DFT results

With DFT-PBE, we obtain for Al₃N₈Sc₃Y₂ (space group Cm, #8) a hole eff. mass (directional harmonic avg.) of 2.536 m₀.
With PBE+D3(BJ), we obtain for a 2D form of ordered Sb₂S₁.₅Te₁.₅ (ε_biax = +2% in plane) a hole eff. mass (directional harmonic avg.) of 0.420 m₀.
Calculations on BaSr3F8 (space group R-3m) (-0.5% biaxial strain in the (0001) plane) with DFT-PBEsol (remark: doubtful) yield a hole eff. mass (directional harmonic avg.) of 2.801 m₀.
Calculations on FeO₄ (space group C2/c, #15) (keeping the RuO₄ lattice) with rev-vdW-DF2 (remark: doubtful) yield a hole eff. mass (directional harmonic avg.) of 3.517 m₀.
With DFT-PBE, we obtain for KLiO₆Ta₂ (space group R3, #146) (uniaxial strain ε = +1% along [0001]) (remark: doubtful) a hole eff. mass (directional harmonic avg.) of 1.847 m₀.
With r2SCAN+rVV10, we obtain for BaIn2HfO6 (space group P4/mmm) a hole eff. mass (directional harmonic avg.) of 0.746 m₀.
With PBE+D3(BJ), we obtain for Bi₂O₄RbTl (space group C2, #5) (uniaxial [100] strain of +2%, laterally clamped) (remark: doubtful) a hole eff. mass (directional harmonic avg.) of 2.022 m₀.
Calculations on PZT 50/50 (Pb₂ZrTiO₆) (space group Imm2, #44) (under +1.5% shear between [010] and [001]) with DFT-PBE yield a hole eff. mass (directional harmonic avg.) of 0.574 m₀, an elastic strain energy of 0.204 meV/atom and a τ of 0.454 GPa.
When unstrained BiFeO3 (rhombohedrally distorted perovskite, R3c) is measured, the ordered moment is 4.11 μB (single crystal, for Fe). Calculations on rhombohedral BFO (+2.4% (0001) biaxial strain) with WC yield a hole eff. mass (directional harmonic avg.) of 3.244 m₀ and a maximum spin magnetic moment on a single atom of 3.591 μB.
With DFT-PBE, we obtain for monoclinic hafnia (space group P2₁/c, #14) (uniaxial strain ε = -1.5% along [010]) (remark: doubtful) a hole eff. mass (directional harmonic avg.) of 2.463 m₀.
Calculations on ScInAl2N4 (space group I-4) with DFT-PBEsol (remark: doubtful) yield a hole eff. mass (directional harmonic avg.) of 1.925 m₀.
With DFT-PBEsol, we obtain for Mg3SeTe2 (space group Imm2) (remark: doubtful) a hole eff. mass (directional harmonic avg.) of 0.756 m₀.
Calculations on a 2D form of MoS₂Se₆W₃ with DFT-PBEsol yield a hole eff. mass (directional harmonic avg.) of 0.487 m₀.
Calculations on NbVWO8 (space group Cm) with DFT-r2SCAN yield a hole eff. mass (directional harmonic avg.) of 2.146 m₀.
Calculations on H₈KLi₃N₄ (space group I-4, #82) with DFT-PBEsol (remark: doubtful) yield a hole eff. mass (directional harmonic avg.) of 5.091 m₀.
With DFT-PBEsol, we obtain for HfO₈Sn₃ (space group C222, #21) (-2.25% biaxial strain parallel to (001), zero out-of-plane strain) (remark: doubtful) a hole eff. mass (directional harmonic avg.) of 2.516 m₀.
With DFT-PBEsol, we obtain for AlGa3O6 (space group R3) a hole eff. mass (directional harmonic avg.) of 1.474 m₀.
Calculations on ordered Zn₀.₅Hg₀.₅S (space group P-4m2, #115) with GLLB-SC yield a hole eff. mass (directional harmonic avg.) of 0.274 m₀.
Calculations on AgHgAsS3 (space group Cc) (+0.5% biaxial strain in the (001) plane) with DFT-PBE yield a hole eff. mass (directional harmonic avg.) of 1.172 m₀, an elastic strain energy of 0.178 meV/atom and a direction-averaged in-plane stress σip (positive for tension) of 0.355 GPa.
Calculations on a 2D form of ordered In₀.₅Ga₀.₅Se with r2SCAN+rVV10 (remark: doubtful) yield a hole eff. mass (directional harmonic avg.) of 2.683 m₀.
With DFT-PBEsol, we obtain for BiLiO₆W (space group Imma, #74) a hole eff. mass (directional harmonic avg.) of 3.249 m₀.
Calculations on orthorhombic germanium monoselenide with DFT (LDA) yield a hole eff. mass (directional harmonic avg.) of 0.279 m₀.
Calculations on Pb2SnHf3O9 (space group P4/mmm) with DFT-PBE yield a hole eff. mass (directional harmonic avg.) of 0.466 m₀.
With PBE+D3(BJ), we obtain for Cl₃K₂Na (space group I4/mmm, #139) (-3% biaxial strain parallel to (001), zero out-of-plane strain) a hole eff. mass (directional harmonic avg.) of 1.718 m₀, an elastic strain energy of 10.73 meV/atom and a direction-averaged in-plane stress σip (positive for tension) of -2.054 GPa.